First-principles data

2H-tantalum disulfide [#194] was studied in PBE+D3(BJ), where its a-axis length equals 3.300 Å, its unit cell dimension c equals 11.73 Å, its theoretical density equals 7.355 g/cm³ and its mean NN distance equals 2.467 Å. In the lab, it shows a = 3.34 Å (2H) and a density of 6.86 g/cm³ (hexagonal). Within LDA, CoMoNbRu [#47] is found to have an electronic density of states near the Fermi level (within about 0.2 eV) of 1.039 states/eV per atom, an average Fermi velocity of 4.633 10⁵ m/s, a polycrystalline shear modulus in the Voigt-Reuss-Hill approximation of 86.00 GPa, a Hill Young's modulus EH of 234.0 GPa, a Hill-averaged Poisson ratio of 0.360 and a vL (polycrystal) of 6.127 km/s. InZn3 [#25] (on the lattice of CdZn3) was studied in revTPSS, where its calculated bandgap equals 0.00 eV. Within r2SCAN, titanium dioxide-II [#60] (remark: without LO-TO splitting) is found to have a highest-frequency Γ mode without LO–TO splitting of 823 cm⁻¹. In experiments on TiO2 (rutile, P42/mnm), the highest zone-centre phonon is 826 cm⁻¹ (B2g, highest Raman-active mode). beta-silicon nitride (started as P63/m) was studied in PBEsol, where its V/N equals 10.6 Å³ per atom. Experiment gives it a volume of 10.40 Å³/atom (295 K, diffraction). Within r2SCAN, Na8O6V [#1] is found to have a net magnetic moment μ of 0.07 μ_B/atom. Within PET-MAD-S 1.6 (machine-learned potential), AuPb4Pd [#97] (-2.4% biaxial strain in the (001) plane) is found to have an energy relative to the unstrained structure of 5.782 meV per atom and an average in-plane stress (σxx + σyy)/2 (tensile > 0) of -1.572 GPa. Zn2SSe [P63mc] (+3% biaxial strain in the (0001) plane) was studied in HSE06@PBE, where its calculated bandgap equals 2.28 eV. Within SevenNet-l3i5 (machine-learned potential), Cu2FN [#115] is found to have a V/N of 12.0 Å³ per atom. Within r2SCAN, AuClInSb [#160] (at 1.5 GPa) is found to have an electronic density of states near the Fermi level (within about 0.2 eV) of 0.418 states/eV per atom and an average Fermi velocity of 6.725 10⁵ m/s. ordered AlP0.2As0.8 [#160] was studied in SevenNet-0+D3(BJ) (machine-learned potential), where its minimum optical phonon frequency ω_min at the Γ point (imaginary modes negative) equals 52.03 cm⁻¹. Within GFN1-xTB (tight binding), B3N4Sb [#25] (at 1.5 GPa) is found to have a V/N of 9.1 Å³ per atom.